Calculated properties

Hf2SnSb3 [P-4m2], +1.5% biaxial strain in the (100) plane / TPSS / calculated E_gap 0.0 eV
CoSi [Pnma] / HISS / calculated E_gap 0.0 eV
ordered InAs₀.₆Sb₀.₄ [Imm2] / hybrid DFT (HSE06) / calculated E_gap 0.0 eV; vs measured: InAs0.6Sb0.4 (random alloy without CuPt ordering, F-43m): band gap = 0.12 eV (film, 13 K, photoluminescence)
BaAu₂Ga₂ [I4/mmm], uniaxially strained by +1.5% along [001] / HSE12 / calculated E_gap 0.0 eV
K4InIBr4 [I4/m] / DFT (r2SCAN) / calculated E_gap 3.0 eV
Ba₂SH₂ [P-3m1], under an applied pressure of 1.5 GPa / DFT-LDA / calculated E_gap 1.7 eV
BaSrMgMoO₆ [F-43m], under an applied pressure of 15 GPa / DD-r2SCANH / calculated E_gap 4.3 eV
ordered Cd₀.₂Zn₀.₈Te [Imm2] / HISS / calculated E_gap 2.4 eV